Computed values

compound	space group	case	method	bulk modulus B [GPa]	experimental value
MoCrB₄	R3m	-	r2SCAN	304	-
VW₄C₅	R-3m	-	r2SCAN	378	-
Y2NiN2	I4/mmm	-	r2SCAN	154	-
NaGaH4	P3121	-	r2SCAN	14	-
YCoSi	P4/nmm	no spin	r2SCAN	85	-
Tl₂Ti(BO₃)₂	R-3m	-	r²SCAN+rVV10	69	-
GdMgSn	I4/mmm	-	r2SCAN	60	-
Lu3Os7B2	R-3m	-	PBE	236	-
MnFeO3(OH)	Pc	-	r²SCAN+U	192	-
cubic Li₂S	-	-	PBE	41	bulk modulus 52 GPa
V3FeB2	Pmm2	-	r2SCAN	200	-
KAuSe2	P4/mbm	-	r2SCAN	25	-
Gd3Pd6Si4	Cmmm	-	r2SCAN	128	-
LiBO	Pnma	-	PBE	154	-
YB₂C₂	P4/mbm	-	r2SCAN	185	bulk modulus 116 GPa (polycrystal)
orthorhombic NaClO₄	Cmcm	-	r2SCAN	26	-